| Crystal | Symmetry | System | expt. | Functional | Remark | Result |
|---|---|---|---|---|---|---|
| PtPdNi2SiGe3 | No. 6 | under uniaxial strain of -1.6% in the [001] direction | - | SevenNet-l3i5 (machine-learned potential) | - | E_strain 0.503 meV atom⁻¹; uniaxial normal stress (compression negative) -0.668 GPa |
| Ta3Nb3In2 | No. 107 | - | - | r2SCAN+SOC | - | V/N 18.8 Å³/atom |
| β-WB | Cmcm | - | WB (I41/amd): volume = 10.27 Å³/atom (diffraction) | BEEF-vdW | - | V/N 10.5 Å³/atom |
| Y8Fe | No. 189 | - | - | DFT-r2SCAN | - | N(E) within ~0.2 eV of E_F 1.103 states/eV per atom; spin polarization around the Fermi energy 12.83 %; maximum spin magnetic moment on a single atom 0.264 μ_B |
| Ti2N2O | No. 164 | - | - | r2SCAN+D3(BJ) | - | V/N 9.8 Å³/atom |
| Ba3Mg2Cu2Bi4 | P-3m1 | -1% biaxial strain in the (0001) plane | - | vdW-DF2 | - | V/N 35.0 Å³/atom |
| CuMoFe2Pt4 | P4/mmm | - | - | DFT-PBEsol | - | V/N 13.8 Å³/atom |
| pyrochlore Ca2Ta2O7 | - | - | - | vdW-DF2 | - | calculated bandgap energy 2.15 eV |
| C8H6N2O2S4 | No. 2 | at 2 GPa | - | r2SCANh | - | calculated bandgap energy 1.59 eV |
| NbW8 | I4/mmm | - | - | GFN1-xTB (tight binding) | - | V/N 16.8 Å³/atom |
| C18H10S4 | No. 2 | at 2 GPa | - | HSE06+D3 | - | calculated E_g (direct) 1.584 eV |
| BeP2 | No. 14 | at 5 GPa | - | DFT-PBEsol | doubtful | electron band mass 0.42 m₀ |
| Mg2SiS4 | No. 164 | under uniaxial strain of +2% in the [11-20] direction | - | r2SCAN+D3(BJ) | - | electron band mass 0.34 m₀ |
| CaLaAuGa | No. 131 | - | - | PET-OMat-S (machine-learned potential) | - | V/N 26.1 Å³/atom |
| Sc4RhCo2Hg | R-3m | +2.4% biaxial strain in the (0001) plane | - | DFT-PBEsol | - | total magnetic moment per atom 0.08 μ_B/atom |
| K2BaMnV2O8 | No. 164 | -2% (11-20) biaxial strain | - | r2SCAN+SOC | - | maximum spin magnetic moment on a single atom 4.433 μ_B; maximum absolute local orbital moment 0.002 μ_B |
| LaSc3As4Se4 | Pm | - | - | DFT (LDA) | doubtful: it includes the strain energy of another functional's geometry | ΔH_f -1.33 eV per atom |
| Sc2In3AlN6 | P3m1 | +2.4% biaxial strain in the (0001) plane | - | DFT-HSE06 | - | calculated bandgap energy 2.28 eV |
| HfZrTi2Cu4Si8 | I4mm | +3% shear strain between [110] and [001] | - | DFT-PBEsol | - | N(E) within ~0.4 eV of E_F 0.401 states/eV per atom; E_strain 4.758 meV atom⁻¹; shear stress τ 3.596 GPa |
| Nb2O5 | No. 2 | at 16 GPa | Nb2O5 (phase not stated) at ambient pressure: band gap = 3.48 eV | HSE06+D3 | - | calculated bandgap energy 3.62 eV |
| V2Sn2S3Se5 | No. 156 | (10-10)-layered antiferromagnetic order | - | rev-vdW-DF2 | - | N(E) within ~0.4 eV of E_F 0.563 states/eV per atom; maximum spin magnetic moment on a single atom 1.100 μ_B; total energy referenced to the ferromagnetically initialised calculation 63.31 meV per V atom |
| MoNi3Si5 | P3m1 | - | - | r2SCAN+rVV10 | - | N(E) within ~0.2 eV of E_F 0.345 states/eV per atom |
| Pb2SSe | - | 2D sheet, biaxially strained in plane by +0.8% | - | DFT-PBEsol | - | mean nearest-neighbour distance 2.717 Å; separation of the outermost nuclei along the surface normal 2.768 Å; min. S–1NN distance 2.663 Å; maximum first-shell S–neighbour separation r_max 3.163 Å |
| Hf4SiC5 | No. 160 | - | - | r2SCAN+rVV10 | - | V/N 14.6 Å³/atom |